Computed values

When O-site N (NO) (site 3 of 4) in triclinic Rb₄CuSi₂O₇ (P-1, triclinic) (1 in every 14 substituted) is calculated with r2SCAN, the computed widest gap near the Fermi level is 1.367 eV and the computed gap between filled and empty levels is 1.367 eV.
When a (010)-oriented slab of chromia (≈8 Å thick, Cr → V substitution at the outermost Cr sites) is calculated with HSE06 (remark: doubtful: the run may have ended in a false, metastable or unconverged electronic or spin state), the computed band gap is 0.00 eV.
When a (100) slab of orthorhombic SrCrMn₂F₈ (Cmmm, orthorhombic) (10.5-Å-thick slab) is calculated with r2SCAN (remark: not the ground state), the ionization energy is 3.80 eV.
We ran HSE06 on a (110) film of NbMo (about 9 Å thick, with Ta for the outermost Nb) and found that its work function is 4.69 eV.
When MnBiVO5 (P1) is calculated with PBEsol, the largest spin moment on one atom is 3.976 μB.
When cubic Pt₃In₈Ga (Pm-3m, cubic) is calculated with PBEsol, the volume is 22.0 Å³ per atom.
When a (11-20) slab of hexagonal lanthanum fluorosulfide (P-6m2, hexagonal) (4.1-Å-thick slab) is calculated with r2SCAN, the computed smallest direct gap is 2.241 eV. As measured, bulk LaSF (P4/nmm) has a band gap of 2.8 eV (optical absorption edge).
When a (110) slab of tetragonal Nb₃W₄Mo (P4mm, tetragonal) (11.2-Å-thick slab) is calculated with PBEsol, the surface energy is 3.05 J/m².
When a (010) film of Sr2Zn3O5 (about 8 Å thick (on the ordered crystal's own axes), with Mg for the outermost Zn) is calculated with vdW-DF3-opt1, the ionization energy is 4.50 eV.
We ran HSE06 on ferroelectric orthorhombic zirconia and found that its volume is 11.3 Å³ per atom. Experimentally, it has a volume of 11.28 Å³/atom (diffraction).
When Zn substituting for Mg in MgHf2Zr (P4mm) (1 in 9) is calculated with r²SCAN+SOC, the density of states within about 0.4 eV of the Fermi level is 0.882 states/eV per atom.
We ran PBEsol on Hf-site Ta (TaHf) (site 2 of 2) in trigonal HfTiN₂ (P-3m1, trigonal) (11.1% Ta doping) and found that its density of states within about 0.4 eV of the Fermi level is 0.367 states/eV per atom.
When a (100)-oriented slab of ScHfCu (≈8 Å thick, Cu → Ni substitution at the outermost Cu sites) is calculated with PBEsol, the mean distance to the nearest neighbour is 2.666 Å, the height between the outermost atoms is 6.136 Å and the distance from a replaced site to the nearest atom of the rest of the film is 2.541 Å.
When triclinic Ga₂Al₉InP₆Sb₆ (P1, triclinic) (near configuration) is calculated with r2SCAN (remark: doubtful: the reference from which the result counts may be unsound), the interaction energy of the pair (negative for attraction) is 0.036 eV.
When Zr substituting for Hf in HfMoN (P4/nmm) (25% Zr) is calculated with PBEsol, the density of states within about 0.4 eV of the Fermi level is 0.423 states/eV per atom.
When orthorhombic ZrCoSi (Pnma, orthorhombic) is calculated with r2SCAN, the density of states within about 0.4 eV of the Fermi level is 0.659 states/eV per atom.